(100) Ga$_2$AlP$_2$Sb surface (space group I$\bar{4}$m2), 4.1 Å thick layer by GGA-PBE => ionization potential 4.7 eV
(010) ordered YSc$_{0.5}$In$_{0.5}$N$_2$ surface (space group C2/m), 6.7 Å thick layer by r²SCAN+D3(BJ)-ATM => ionization potential 3.8 eV
(010) InGa$_2$Al$_3$N$_6$ surface (space group Cm), 9.6 Å thick layer by GGA-PBEsol => ionization potential 6.1 eV
ordered HfSe$_{1.5}$S$_{0.5}$, isolated sheet by GGA-PBEsol => ionization potential 5.6 eV
(100) Ga$_2$S$_2$Se surface (space group Imm2), 5.6 Å thick layer by HSE06@PBE => ionization potential 6.6 eV
ordered Bi$_2$S$_{1.5}$Te$_{1.5}$, isolated sheet by LAK => ionization potential 5.7 eV
rutile (titanium(IV) oxide), (001) facet, 5.9 Å thick layer by GGA-PBEsol => ionization potential 6.9 eV [experiment: ionisation energy 7.36 eV (single crystal, (001) face, photoelectron spectroscopy)]
(11$\bar{2}$0) Mg$_2$ZnS$_3$ surface (space group P$\bar{3}$m1), 5.4 Å thick layer by GGA-PBEsol => ionization potential 4.6 eV
kawazulite (Bi$_2$SeTe$_2$), isolated sheet, 1 layer thick by RPBE+D3(BJ) => ionization potential 5.4 eV
(11$\bar{2}$0) Ca$_2$NI surface (space group R$\bar{3}$m), 5.6 Å thick layer by HSE06@PBE => ionization potential 3.8 eV
(11$\bar{2}$0) ordered Cd$_{0.5}$Hg$_{0.5}$Se$_{0.5}$Te$_{0.5}$ surface (space group R3m), 6.7 Å thick layer by HSEsol => ionization potential 5.7 eV
boron monoarsenide (BAs) (space group P6$_3$/mmc), isolated sheet, 3 layers thick by DFT-LDA => ionization potential 5.2 eV
ordered In$_{0.75}$Ga$_{0.25}$Se$_{0.75}$Te$_{0.25}$, isolated sheet by HSE06 hybrid DFT (remark: doubtful) => ionization potential 6.1 eV
(11$\bar{2}$0) ordered Hg$_{0.5}$Mg$_{0.5}$Se$_{0.5}$Te$_{0.5}$ surface (space group R3m), 13.5 Å thick layer by PBE0@PBE => ionization potential 6.1 eV
BiSbSeTe2 (space group C2/m), sheet, 1 layer by r²SCAN+D3(BJ) => ionization potential 5.3 eV
ordered In$_{0.5}$Ga$_{0.5}$Te, isolated sheet by PBEsol+D3 (remark: doubtful) => ionization potential 5.3 eV
(11$\bar{2}$0) ordered InP$_{0.2}$As$_{0.8}$ surface (space group R3m), 4.3 Å thick layer by WC => ionization potential 5.2 eV
PtS2 (space group P-3m1), sheet, 4 layers by GGA-PBEsol => ionization potential 5.1 eV
sylvite (muriate of potash), (001) facet, 9.3 Å thick layer by GGA-PBEsol => ionization potential 6.2 eV [experiment: KCl (Fm-3m): ionisation energy 8.72 eV (photoelectric threshold)]
scheelite-type PbWO4 (space group I41/a), (001) surface, 11.9 Å film by GGA-PBEsol => ionization potential 7.1 eV
tin(II) oxide (SnO), isolated sheet by GGA-PBEsol => ionization potential 5.5 eV
cadmium difluoride (CdF$_2$), (111)-oriented film, thickness ≈ 10 Å, Br substituted for the outermost F by HSE06@PBE => ionization potential 7.9 eV
V$_2$MoO$_8$, substitutional Hf on the vanadium site (site 2 of 2) in a sheet, 1 of 6 replaced by HSE06 hybrid DFT (remark: doubtful) => ionization potential 9.6 eV
ordered GaTe$_{0.5}$Se$_{0.5}$ (space group R3m), isolated sheet, 3 layers thick by PBE+D3(BJ) (remark: doubtful) => ionization potential 4.5 eV